First-principles data

When Li₂AgMn₂SiTe₆ [No. 5] is calculated with r2SCAN meta-GGA, the cell volume per atom is 30.3 A^3/atom. When Ag8MnGa7O8SeS7 [P1] is calculated with r2SCAN meta-GGA, the cell volume per atom is 18.6 A^3/atom. We ran r2SCAN meta-GGA on LiCuGa₂S₄ [No. 82] and found that its cell volume per atom is 19.1 A^3/atom. We ran r2SCAN meta-GGA on Ti2W4CdBi2 [I4/mmm] and found that its cell volume per atom is 20.4 A^3/atom. We ran r2SCAN meta-GGA on Cu₃Sn [No. 194] and found that its cell volume per atom is 14.1 A^3/atom. Experimentally, Cu3Sn (Cmcm) has a volume of 14.29 Å³/atom (293 K, diffraction). We ran r2SCAN meta-GGA on ThFe₂SiC [No. 63] and found that its cell volume per atom is 14.9 A^3/atom. When LuNb3O6 [Cm] is calculated with r2SCAN meta-GGA, the cell volume per atom is 12.9 A^3/atom. We ran r2SCAN meta-GGA on RbNi₁₂CuZn₉Sb₂ [No. 129] and found that its cell volume per atom is 14.2 A^3/atom. When Li16BaLa7Al7SiO32 [I-4] is calculated with HSE06 hybrid DFT, the cell volume per atom is 11.3 A^3/atom. We ran r2SCAN+rVV10 on W2Re3O2N8H5 [Cm] and found that its cell volume per atom is 9.1 A^3/atom. We ran r2SCAN+U on CsLiNi₆Sb₂O₁₂ [No. 12] and found that its cell volume per atom is 13.0 A^3/atom. When Li₂MgSiTe₂Se₂ [No. 7] is calculated with r2SCAN meta-GGA, the cell volume per atom is 27.3 A^3/atom. When Ag₈Mg₃PdSi₄Se₁₆ [No. 115] (ISPIN = 1) is calculated with HSEsol, the cell volume per atom is 24.2 A^3/atom. We ran HSE06 hybrid DFT on KInP₂ [No. 19] and found that its cell volume per atom is 28.5 A^3/atom. We ran r2SCAN+U on YCuO₃ [No. 57] and found that its cell volume per atom is 12.1 A^3/atom. When CuPt-ordered InGaP2 [R3m] is calculated with r2SCAN meta-GGA, the cell volume per atom is 23.0 A^3/atom.